r2SCAN+rVV10 gives CrSe2 (space group P63/mmc) a volume of 19.0 Å³/atom.
PET-OMat-S+D3(BJ) (machine-learned potential) predicts that Cu3SbS3 (space group R3c) has a formation energy of -0.23 eV/atom. When Cu3SbS3 (P21/c) is measured, the formation enthalpy is -189.3 kJ/mol (powder, 298 K, EMF with solid electrolyte).
r2SCAN predicts that InSb (space group P4/mmm) (started as Cmmm) has a density of 7.110 g/cm³, a mean distance to the nearest neighbour of 3.343 Å, a lattice constant a of 3.343 Å, a lattice constant c of 4.945 Å and a shortest distance from In to another atom of 3.343 Å. In experiments on InSb (zincblende, F-43m), the density is 5.7751 g/cm³ (300 K).
PBEsol predicts that TeMoO6 (space group P4/mmm) (at 5 gigapascals) (remark: doubtful) has a density of states within about 0.2 eV of the Fermi level of 0.077 states/eV per atom.
LDA predicts that ScTaAg2Ga2 (space group Pmc21) has a calculated band gap of 0.00 eV.
PBEsol predicts that the cesium lead tin chloride Cs2PbSnCl6 (space group P4/m) has a mean electron effective mass of 0.23 m_e.
optB88-vdW predicts that Ru6Rh7Co (space group P3m1) (+2% biaxial strain in the (0001) plane) has a density of states within about 0.4 eV of the Fermi level of 1.278 states/eV per atom, a spin polarisation near the Fermi level of -1.45 % and a largest spin moment on one atom of 1.427 μB.
MACE-MPA-0 (machine-learned potential) predicts that intermetallic Hf6GaPb (space group Pm-3) has a longitudinal speed of sound in a polycrystal of 3.346 km/s, a transverse speed of sound in a polycrystal of 1.875 km/s and an elastic Debye temperature of 224.1 K.
PBE gives the magnesium lead phosphide Mg2PbP2 (space group P-4m2) a density of states within about 0.2 eV of the Fermi level of 0.424 states/eV per atom, an elastic constant C11 of 83.48 GPa, an elastic constant C12 of 41.43 GPa, an elastic constant C13 of 33.92 GPa, an elastic constant C33 of 114.6 GPa and an elastic constant C44 of -2.19 GPa.
PET-MAD-S 1.6 (machine-learned potential) gives ZrHfCN (space group P4/mmm) (at 4.5 gigapascals) (remark: without LO-TO splitting) a highest zone-center phonon frequency of 514 cm-1.
PBEsol predicts that potassium sodium niobate (space group R3m) (remark: doubtful) has a hole mass (harmonic mean over directions) of 1.573 m_e.
PBEsol predicts that a nanosheet of lead iodide (biaxial strain ε∥ = -1%) has a mean distance to the nearest neighbour of 3.208 Å, a height between the outermost atoms of 3.775 Å, a shortest distance from Pb to its first shell of neighbours of 3.208 Å and a longest distance from Pb to its first shell of neighbours of 3.208 Å.
LDA predicts that the zirconium tin sulfide ZrSn4S10 (space group P-3m1) has a calculated band gap of 0.77 eV.
PBE predicts that intermetallic YHfRu2 (space group P4/mmm) (-3.6% equibiaxial strain in (001)) has a calculated band gap of 0.00 eV.
PBE gives the zirconium chromium germanide Zr10Cr3Ge (space group Ama2) a formation energy of -0.01 eV/atom.
PBE gives the sodium vanadium oxide NaVO2 (space group R-3m) (-1.5% equibiaxial strain in (001)) (remark: not the ground state) a net magnetic moment of 0.50 μB/atom.
r2SCANh gives Sc2TaNbO8 (space group P2) a calculated band gap of 5.04 eV.
PBEsol gives ordered Ga0.5Al1.5O3 (space group R3) (uniaxial strain ε = +2% along [0001]) a lattice constant a of 4.816 Å, a lattice constant c of 13.39 Å, a density of 4.567 g/cm³, a mean distance to the nearest neighbour of 1.879 Å, a shortest distance from Ga to its first shell of neighbours of 1.917 Å and a longest distance from Ga to its first shell of neighbours of 2.101 Å.
MACE-MPA-0 (machine-learned potential) gives intermetallic Ti3Nb2Ru5 (space group P2/m) (uniaxial strain ε = +1.6% along [100]) a volume of 15.2 Å³/atom.
r2SCAN predicts that MoTi2TaCN3 (space group P3m1) has a net magnetic moment of 0.20 μB/atom.
PBE+U gives the lithium mercury chromium fluoride LiHgCrF6 (space group P-31c) a formation energy of -2.66 eV/atom.
PBE+D3(BJ) gives Na5NF2 (space group P4/mmm) (at 12 gigapascals) (remark: doubtful) a density of states within about 0.2 eV of the Fermi level of 0.051 states/eV per atom.
rigid-ion Morse (force field) gives hexagonal germanium dioxide an energy relative to the P3121 structure of 0.00 meV/atom.
r2SCAN predicts that SnSi3Ge4 (space group Pmm2) (-1.5% biaxial strain in the (001) plane) has an energy relative to the unstrained cell of 4.989 meV/atom and a mean in-plane stress, positive in tension of -2.271 GPa.
PET-OMat-S (machine-learned potential) predicts that the indium gallium aluminum arsenide InGa2AlAs4 (space group Cm) (uniaxial strain ε = +0.75% along [001]) has an energy relative to the unstrained cell of 0.403 meV/atom and a uniaxial stress, positive in tension of 0.676 GPa.
PBEsol predicts that Zn6GaAl3O12 (space group Cm) (-1% biaxial strain in the (001) plane) has a mean electron effective mass of 0.25 m_e.
EAM (force field) gives CoNiCu2 (space group P3m1) (-3% biaxial strain in the (0001) plane, other dimensions held) an energy relative to the unstrained cell of 26.28 meV/atom and a mean in-plane stress, positive in tension of -13.39 GPa.
PBE gives InTlSSe (space group P4/mmm) a lattice constant a of 4.167 Å, a lattice constant c of 5.837 Å, a density of 7.048 g/cm³, a mean distance to the nearest neighbour of 2.919 Å, a shortest distance from Tl to its first shell of neighbours of 2.919 Å and a longest distance from Tl to its first shell of neighbours of 2.947 Å.
WC predicts that Pt (space group Fm-3m) (-1.5% biaxial strain in the (001) plane, other dimensions held) has a density of states within about 0.2 eV of the Fermi level of 1.797 states/eV per atom and a mean Fermi velocity of 4.253 10⁵ m/s.
PBE+U gives the potassium silver manganese fluoride K2AgMnF6 (space group Fm-3m) a volume of 16.2 Å³/atom.
MACE-MPA-0 (machine-learned potential) predicts that Co2Pd3Si10 (space group I4/mmm) has a lowest optical phonon at the zone centre (negative if imaginary) of -40.70 cm⁻¹.
EAM (force field) predicts that Pt2NiCu9 (space group P4/mmm) (-3% biaxial strain in the (110) plane) has an energy relative to the unstrained cell of 19.41 meV/atom and a mean in-plane stress, positive in tension of -9.086 GPa.